DFT results

Hg2SO4 [P2/c]
functional: DFT-PBE
computed minimum direct energy gap: 2.68 eV

forsterite (Mg2SiO4) [Pnma], on the r2SCAN structure
functional: G₀W₀@r2SCAN
computed minimum direct energy gap: 8.39 eV
measured: band gap 8.7 eV (forsterite, 300 K, normal-incidence specular reflectance)

Rb2Cu2TiS4 [P42/mcm, no. 132]
functional: HSE06+D3
computed minimum direct energy gap: 3.00 eV

CdCl2-type NiCl2 [R-3m]
functional: HSEsol
computed minimum direct energy gap: 4.16 eV
measured: band gap 4.7 eV (single crystal, 100 K, photoconductivity)

YMO [P63cm, no. 185]
functional: HSEsol
computed minimum direct energy gap: 2.62 eV
measured: optical gap 1.28 eV (hexagonal, single crystal, 298 K, absorption edge)

hashemite (barium chromate)
functional: LAK
computed minimum direct energy gap: 3.32 eV
measured: optical gap 2.63 eV (at an unstated temperature)

Sr2SnS3F2 [Pnma, no. 62], at the r2SCAN geometry
functional: G₀W₀@r2SCAN
computed minimum direct energy gap: 3.94 eV

tetragonal bismuthyl iodide [P4/nmm, no. 129]
functional: r2SCAN0
computed minimum direct energy gap: 3.58 eV
measured: smallest direct gap 1.94 eV (298 K, optical absorption)

ScCl3 [R-3]
functional: revPBE+D3
computed minimum direct energy gap: 3.81 eV

ilmenite NiTiO3 [R-3]
functional: LAK
computed minimum direct energy gap: 2.71 eV

Na2CdSnS4 [C2, no. 5], after r2SCAN+rVV10 structural relaxation
functional: QSGW
computed minimum direct energy gap: 4.26 eV

Ba2YInSe5 [Cmc21, no. 36]
functional: r2SCAN+D4
computed minimum direct energy gap: 1.62 eV
measured: band gap 2.31 eV (powder, diffuse reflectance)

boron subphosphide [R-3m, no. 166], at the r2SCAN geometry
functional: an optimally tuned hybrid
computed minimum direct energy gap: 3.71 eV

B3 aluminium phosphide, at the r2SCAN geometry
functional: G₀W₀@r2SCAN
computed minimum direct energy gap: 4.46 eV
measured: smallest direct gap 3.63 eV (zincblende, 4 K, optical)

chalcopyrite copper indium diselenide
functional: PBE0
computed minimum direct energy gap: 1.44 eV
measured: band gap 1.02 eV (chalcopyrite)

KAsSe2 [Cc, no. 9], after r2SCAN+rVV10 structural relaxation
functional: HISS
computed minimum direct energy gap: 2.65 eV

L21 Ru2HfSn
functional: r2SCAN0
computed minimum direct energy gap: 1.10 eV

cubic uranium(IV) oxide
functional: B3LYP
computed minimum direct energy gap: 2.65 eV
measured: band gap 1.87 eV (approximate value)

rock-salt sodium fluoride [Fm-3m, no. 225], at the r2SCAN geometry
functional: an optimally tuned hybrid
computed minimum direct energy gap: 12.57 eV
measured: band gap 11.6 eV (NaCl structure)

chalcopyrite AGS [I-42d, no. 122], at the r2SCAN geometry
functional: LC-ωPBE
computed minimum direct energy gap: 7.17 eV
measured: band gap 2.68 eV (chalcopyrite)

TlTaS3 [Pnma, no. 62]
functional: HSEsol
computed minimum direct energy gap: 0.91 eV
measured: optical gap 0.78 eV (at an unstated temperature)

ZrSiO4 [I41/amd], on the r2SCAN structure
functional: G₀W₀@r2SCAN, plus r2SCAN's shift by spin-orbit coupling
computed minimum direct energy gap: 7.59 eV

La2ZrS5 [Pnma, no. 62], at the r2SCAN geometry
functional: B3LYP
computed minimum direct energy gap: 2.39 eV

chalcopyrite zinc germanium arsenide, at the r2SCAN geometry
functional: B3LYP
computed minimum direct energy gap: 1.16 eV
measured: band gap 1.16 eV (chalcopyrite)